How well do first-principles methods describe SmS (Fm-3m)?

Lattice constant a
- calculated, DFT (PBEsol): 5.688 Å
- experiment: 5.97 Å (rock salt, semiconducting state)
- experiment: 5.7 Å (diffraction)
- experiment: 5.967 Å (rock salt (NaCl type), black phase, 300 K, x-ray diffraction)
- experiment: 5.68 Å (metallic, NaCl structure, single crystal, collapsed surface layer about 2000 A thick, made by mechanical polishing)

Young's modulus
- calculated, DFT (PBEsol): 116 GPa
- experiment: 88.18 GPa (NaCl type, polycrystal)

Bulk modulus
- calculated, DFT (PBEsol): 102 GPa
- calculated, PET-OMat, Reuss's bound at 300 K, on a structure that the potential relaxed and DFT didn't: 84.9 GPa
- experiment: 47.5 GPa (approximate value)
- experiment: 47.6 GPa
- experiment: 50.3 GPa
- experiment: 47 GPa (cubic)